Cu5S4Te in Cm | PBE | calculated Eg: 0.00 eV
cubic Zn₄Se₃O in P-43m | HSE06@PBE | calculated minimum direct energy gap: 1.194 eV
tetragonal CdCuO₂ in P-4m2 | PBE | E_f: -0.86 eV atom⁻¹
rhombohedral Cs₂Al₂SO₃ in R-3m, (0001) biaxial strain, ε = +0.75% | MACE-MPA-0 (machine-learned potential) | cell volume per atom: 21.1 Å^3/atom
orthorhombic Pb₃ZnTe₄ in Cmmm, in the unit cell of Cd₃ZnTe₄ | r2SCAN | mean nearest-neighbour (NN) spacing: 2.927 angstrom | average Pb-site bond length (6 nearest neighbors): 3.083 angstrom
LN-type ZnSnO₃, uniaxially strained by -2% along [11-20] | PBEsol | lattice parameter along the a axis: 5.290 angstrom | lattice parameter c: 14.12 angstrom | mass density: 6.855 g/cm3 | mean nearest-neighbour (NN) spacing: 2.000 angstrom | shortest Sn–neighbor distance in the first coordination shell: 2.035 angstrom | maximum distance from Sn to its first-shell neighbors: 2.124 angstrom; vs expt.: unstrained ZnSnO3 (R3c): a = 5.262, c = 14.003 Å (powder)
Ga4SeS5, sheet | r2SCAN+D3(BJ) | calculated minimum direct energy gap: 2.632 eV
monoclinic SnGe₇Se₅Te₃ in Pm | rev-vdW-DF2 | conduction-band effective mass: 0.26 m_e
monoclinic Ga₂AlP₃ in Cc | HSE06@PBE | calculated Eg: 2.28 eV
monoclinic HfTaMoC₃ in C2 | PBE | lattice parameter along the a axis: 5.505 angstrom | unit-cell parameter b: 9.520 angstrom | lattice parameter c: 3.172 angstrom | mass density: 12.01 g/cm3 | mean nearest-neighbour (NN) spacing: 2.230 angstrom
Ni4MnGe3 in I4/mmm | PBE (remark: doubtful) | E_f: 0.01 eV atom⁻¹
orthorhombic GeSe, (100) biaxial strain, ε = -0.8% | HSE06@PBE | calculated minimum direct energy gap: 1.283 eV; vs expt.: unstrained GeSe (orthorhombic layered, Pnma): smallest direct gap 1.21 eV (300 K, photoreflectance)